Computed values

Experimentally, MgGeO3 (C2/c) has a volume of 10.88 Å³/atom (293 K, diffraction). r²SCAN+D3(BJ) gives MgGeO3 (magnesium metagermanate) (space group P2_1/m) a volume per atom of 11.8 Å^3/atom.